crystal	symmetry	case	observed	theory	result
Ba3O2Te	I4/mmm	-	-	PW91	CBM effective mass 0.34 mₑ
Y2V2O3S3	P-4m2	-	-	CHGNet 0.3.0 (machine-learned potential)	frequency of the lowest Γ-point optical mode (negative values denote imaginary frequencies) -177.6 cm^-1
hexagonal gallium phosphide	-	-	GaP (P63mc): band gap 2.19 eV (nanostructure, film, 10 K, photoluminescence excitation)	PBE0	calculated lowest direct band-gap energy E_dir 2.780 eV
Gd2TiN3	Immm	+1% biaxial strain in the (100) plane	-	DFT (PBEsol)	cell volume per atom 13.0 Å^3/atom
tantalum disilicide	P6222	at the lattice parameters of TaGe2	-	LDA (VWN)	N(E) within ~0.2 eV of EF 0.391 states/eV per atom
ordered In0.75Ga0.25Sb	P3m1	+4.5% isotropic strain within the (0001) plane	-	PET-MAD-S 1.6 (machine-learned potential)	cell volume per atom 35.8 Å^3/atom
MgCd2SeTe2	P3m1	-0.8% [1-100] uniaxial strain	-	DFT (PBEsol)	E_strain 0.298 meV per atom; uniaxial normal stress (compression negative) -0.333 GPa
CaZn2Ga2	P4/nmm	-	-	DFT (PBEsol)	density ρ 5.544 g/cm^3; ⟨dNN⟩ 2.632 Å; lattice parameter along the a axis 4.124 Å; lattice constant c 10.93 Å; Ga-site bond distance averaged over the first neighbor shell 2.544 Å
chalcopyrite CuInSe2	I-42d	+1.6% uniaxial strain along [110]	unstrained CuInSe2 (I-42d): volume 24.29 Å³/atom (diffraction)	PET-OMat-S (machine-learned potential)	cell volume per atom 25.5 Å^3/atom
half-Heusler TiPtSn	F-43m	-3% isotropic strain within the (001) plane	unstrained TiPtSn (F-43m): volume 19.48 Å³/atom (diffraction)	DFT (PBE)	cell volume per atom 19.6 Å^3/atom
Li4SrN2	I41/amd	-1.5% isotropic strain within the (001) plane	unstrained Li4SrN2 (tetragonal Li4SrN2 type, I41/amd): a = 3.822, c = 27.042 Å (X-ray diffraction)	DFT (PBEsol)	lattice parameter along the a axis 3.730 Å; lattice constant c 26.87 Å; density ρ 2.548 g/cm^3; ⟨dNN⟩ 2.038 Å; shortest Li–neighbor distance in the first coordination shell 1.869 Å; largest Li–ligand distance in the first coordination shell 2.202 Å
α-molybdenum disilicide	I4/mmm	-	volume 13.42 Å³/atom (diffraction)	DFT (PBEsol)	cell volume per atom 13.3 Å^3/atom